Simulation summary

LDA predicts that Al₂B₃GaN₆ (Amm2, orthorhombic) has a computed band gap Eg of 1.91 eV. r2SCAN predicts that O₆Pb₂ScTa (Amm2, orthorhombic) has a computed band gap Eg of 3.29 eV. PBE predicts that BaPbTiSnO6 (Aem2) (remark: doubtful) has a direction-averaged hole mass mh (harmonic mean) of 1.251 m_0. r2SCAN predicts that H₂O₃Sn₂ (R3̄, rhombohedral) (remark: doubtful: the cells may differ in a second way, such as a distortion that only some of them made, so their differences needn't come from the stated change) has a computed minimum direct band gap of 1.772 eV. PBEsol gives CSi₃Sn₂ (P3m1, trigonal) ((0001)-plane biaxial strain: +4.5%) a density of electronic states g(E) within roughly 0.2 eV on either side of the Fermi level of 0.103 states/eV per atom, a strain energy per atom of 39.98 meV atom⁻¹ and a ⟨σ∥⟩ (tension positive) of 6.591 GPa. PET-OMAD-S (machine-learned potential) gives ordered Ta₀.₅Nb₀.₅Si (R3̄m, rhombohedral) a bulk modulus of 160 GPa. PBE gives a two-dimensional (2D) nanosheet of HfSe₄Ta (-1% equibiaxial in-plane strain) a density of electronic states g(E) within roughly 0.2 eV on either side of the Fermi level of 0.347 states/eV per atom, a strain energy per atom of 2.564 meV atom⁻¹ and an avg. in-plane σ2D (tension > 0) of -0.955 N/m. LDA gives PbGeSSe (Amm2) a mean atomic volume of 22.6 Å³ per atom. optB88-vdW gives Zr3TiO8 (Amm2) (-1% uniaxial strain along [100]) (remark: doubtful) a direction-averaged hole mass mh (harmonic mean) of 1.788 m_0. GFN1-xTB (tight binding) predicts that 4H-CGe (P6₃mc, hexagonal) (P63mc (form 1) before relaxation) has a total energy with respect to the R3̄m structure of 79.25 meV atom⁻¹. PET-OMAD-S+D3(BJ) (machine-learned potential) gives Br₄GaNa (Cmcm, orthorhombic) a lowest optical phonon frequency at Γ (imaginary shown as negative) of 11.96 cm^-1. LDA gives B3 BeSe a Hill shear modulus of 56.52 GPa, a VRH Young's modulus of 138.5 GPa, an elastic modulus C11 of 138.2 GPa, an elastic modulus C12 of 57.00 GPa and an elastic modulus C44 of 70.54 GPa. PBE gives AlCoNbRu (P4mm, tetragonal) ((001)-plane biaxial strain: -2.4%) a lowest optical phonon frequency at Γ (imaginary shown as negative) of 159.2 cm^-1. LAK predicts that Ag₂Al₂Co (R3̄m, rhombohedral) (↑↓↑↓ spin stacking of (112̄0) planes) has a magnetic moment per atom of 0.00 μ_B/atom. PBE+D3(BJ) gives ordered MoS₀.₅SeTe₀.₅ (P3m1, trigonal) a mean atomic volume of 20.1 Å³ per atom. PET-OMAD-S (machine-learned potential) gives wurtzite SeZn (+2.4% biaxial strain in (101̄0), no Poisson relaxation) (remark: without LO-TO splitting) a highest phonon wavenumber at q = 0 (without LO–TO splitting) of 196 cm^-1. Experimentally, unstrained SeZn (zincblende, F-43m) has a highest zone-centre phonon of 207 cm⁻¹ (Raman scattering).